Computed values

At the HSEsol level, disilver chromate [#63] shows a theoretical direct band gap of 2.162 eV. According to revTPSS, Sn2MgO3 [#129] has a theoretical direct band gap of 1.612 eV. At the HSE06@PBE level, thortveitite-type indium pyrosilicate (under 3 GPa) shows a theoretical direct band gap of 4.841 eV. According to rVV10, Ge2Sb2S5 [Cm] has a theoretical direct band gap of 0.501 eV. According to HSE06@PBE, HfZr2SiO8 [#82] (under 10 GPa) has a theoretical direct band gap of 6.359 eV. At the RPBE level, Zn4AlVO8 [P2/m] shows a theoretical direct band gap of 0.813 eV. According to LDA, In4TeSe2S [Cm] has a theoretical direct band gap of 0.533 eV. According to GLLB-SC, 4H-ZnS [P63mc] (-3% biaxial strain in the (0001) plane) has a theoretical direct band gap of 3.511 eV. In the lab, unstrained ZnS (4H, P63mc) shows a band gap of 3.85 eV. According to PW91, zinc telluride has a theoretical direct band gap of 1.091 eV. When it is measured, the band gap is 2.26 eV. At the PBE level, KO4I [I41/a] (on the lattice of KO4Br) shows a theoretical direct band gap of 2.367 eV. At the HSEsol level, Ge2Sb2Se5 [Cm] shows a theoretical direct band gap of 0.341 eV. At the GW (G0W0 from PBEsol) level, rutile GeO2 [P42/mnm] shows a theoretical direct band gap of 3.093 eV. Measurements on GeO2 (P42/mnm) find a band gap of 4.68 eV (rutile). At the GW (G0W0 from PBE) level, InAlP2 [P-4m2] (-1.5% biaxial strain in the (001) plane, other dimensions held) (remark: doubtful: the step to a band edge, which was taken from another method's bands, may not hold here) shows a theoretical direct band gap of 2.384 eV. In experiments on Al0.5In0.5P (alloy, F-43m), the smallest direct gap is 2.61 eV (film, 6e+17 carriers per cm³, p-type cladding layer in laser structure, photoreflectance). At the HSE06@PBE level, CaCd2ZnO4 [#6] shows a theoretical direct band gap of 2.006 eV. According to PBE0, Ti2N2O [#36] ((100) in-plane biaxial strain of -3%) has a theoretical direct band gap of 4.134 eV. According to HSE06@PBE, Mg2SnGeO6 [#146] ((0001) in-plane biaxial strain of +1%) has a theoretical direct band gap of 4.512 eV.